DFT results

At the PET-OMat-S+D3(BJ) (machine-learned potential) level, monoclinic ordered Cd$_{0.5}$Zn$_{0.5}$PS$_{3}$ (C2) (-1% biaxial strain in the (001) plane) shows a cell volume per atom of 20.3 A^3/atom.
According to r2SCAN+rVV10, trigonal TiBiI (P3m1) (at 1 GPa) has a cell volume per atom of 27.4 A^3/atom.
At the DFT (LDA) level, monoclinic ordered In$_{0.25}$Ga$_{0.5}$Al$_{0.25}$P (Pm) shows a cell volume per atom of 21.0 A^3/atom.
At the DFT-r2SCAN level, ZrGeO4 (Cmmm) shows a cell volume per atom of 11.1 A^3/atom. Experiment gives ZrGeO4 (I41/a) a volume of 10.41 Å³/atom (diffraction).
At the DFT-PBEsol level, tetragonal ordered In$_{0.5}$Ga$_{0.5}$S (P4/mmm) shows a cell volume per atom of 19.8 A^3/atom.
At the DFT-PBE level, orthorhombic LiPt$_{4}$Au$_{2}$Cd (Pmmm) (-1.2% biaxial strain in the (001) plane) shows a cell volume per atom of 16.3 A^3/atom.
According to PET-OMAD-S (machine-learned potential), GeBi2Se2Te2 (Imm2) has a cell volume per atom of 30.0 A^3/atom.
At the PET-OMat-S (machine-learned potential) level, hexagonal Ta$_{4}$WN$_{5}$ (P-6m2) shows a cell volume per atom of 10.9 A^3/atom.
According to DFT-PBEsol, orthorhombic AuSi$_{4}$ (Ccce) (at 2.5 GPa) has a cell volume per atom of 15.6 A^3/atom.
At the MACE-MPA-0 (machine-learned potential) level, tetragonal LaYSc$_{2}$O$_{6}$ (I-42m) (+1.5% biaxial strain in the (110) plane) shows a cell volume per atom of 13.3 A^3/atom.
At the DFT-PBE level, tetragonal Ta$_{2}$O$_{5}$ (I4/mmm) shows a cell volume per atom of 18.8 A^3/atom. In the lab, Ta2O5 (Pmmm) shows a volume of 12.73 Å³/atom (diffraction).
At the DFT-PBE level, orthorhombic PrMn$_{5}$Sn (Pnma) shows a cell volume per atom of 16.5 A^3/atom.
At the PET-MAD-S 1.6+D3(BJ) (machine-learned potential) level, cubic Ba$_{2}$ZnMoO$_{6}$ (Fm-3m) (at 8 GPa) shows a cell volume per atom of 12.5 A^3/atom.
According to SevenNet-l3i5 (machine-learned potential), orthorhombic Ca$_{3}$ZnO$_{4}$ (Pmm2) has a cell volume per atom of 15.5 A^3/atom.
At the r2SCAN+rVV10 level, GaB2N3 (C2/m) shows a cell volume per atom of 10.4 A^3/atom.
According to DFT-PBE, W2MoO9 (P4/mmm) (at 10 GPa) has a cell volume per atom of 13.5 A^3/atom.
According to DFT (LDA), trigonal ordered Zr$_{0.5}$Ti$_{0.5}$S$_{2}$ (P-3m1) (+1% biaxial strain in the (0001) plane) has a cell volume per atom of 19.6 A^3/atom.
According to EAM (force field), bcc W has a cell volume per atom of 15.9 A^3/atom. When it is measured, the volume is 15.85 Å³/atom (diffraction).
At the RPBE level, rhombohedral BaAl$_{2}$ZrO$_{6}$ (R32) (at 4 GPa) shows a cell volume per atom of 11.2 A^3/atom.
According to MACE-MPA-0+D3(BJ) (machine-learned potential), trigonal ordered CuGa$_{0.5}$Al$_{0.5}$O$_{2}$ (P-3m1) (-1% biaxial strain in the (0001) plane) has a cell volume per atom of 10.4 A^3/atom.
At the DFT-r2SCAN level, tetragonal ordered Hf$_{0.5}$Ti$_{0.5}$O$_{2}$ (P-4m2) shows a cell volume per atom of 10.4 A^3/atom.
According to PET-OMat-S (machine-learned potential), rhombohedral NaMoO$_{3}$ (R-3c) has a cell volume per atom of 11.8 A^3/atom.
At the PET-OMat-S (machine-learned potential) level, La2AuCoSb4 (P-4m2) (+1.5% biaxial strain in the (001) plane) shows a cell volume per atom of 26.0 A^3/atom.
At the PET-OMat-S (machine-learned potential) level, NiAs-type NiTe (P6$_{3}$/mmc) shows a cell volume per atom of 18.4 A^3/atom. Measurements on it find a volume of 18.45 Å³/atom (diffraction).
According to SevenNet-l3i5 (machine-learned potential), rhombohedral ordered In$_{0.8}$Al$_{0.2}$Sb (R3m) has a cell volume per atom of 35.3 A^3/atom.
At the DFT (LDA) level, trigonal PbSi$_{5}$C$_{6}$ (P3m1) (-3.6% biaxial strain in the (0001) plane) shows a cell volume per atom of 10.4 A^3/atom.
According to PET-OMAD-S (machine-learned potential), tetragonal ScPO$_{4}$ (I-4) (+0.8% biaxial strain in the (001) plane) has a cell volume per atom of 21.8 A^3/atom. In experiments on unstrained ScPO4 (I41/amd), the volume is 10.50 Å³/atom (diffraction).
At the DFT-PBE level, tetragonal V$_{5}$Ge$_{3}$ (I4/mcm) shows a cell volume per atom of 13.9 A^3/atom. Experimentally, V5Ge3 (P63/mcm) has a volume of 14.23 Å³/atom (diffraction).
According to MACE-MPA-0+D3(BJ) (machine-learned potential), 57R-SiC has a cell volume per atom of 10.3 A^3/atom. Experiment gives SiC (P3m1) a volume of 10.35 Å³/atom (diffraction).
At the DFT-PBEsol level, TlCl (Pm-3m) shows a cell volume per atom of 26.6 A^3/atom. As measured, it has a volume of 29.68 Å³/atom (diffraction).
At the PET-OMAD-S (machine-learned potential) level, tetragonal InTe (I4/mcm) shows a cell volume per atom of 30.6 A^3/atom. When InTe (Fm-3m) is measured, the volume is 29.22 Å³/atom (diffraction).
At the PBE+D3 level, trigonal ordered InP$_{0.5}$As$_{0.5}$ (P3m1) shows a cell volume per atom of 27.6 A^3/atom.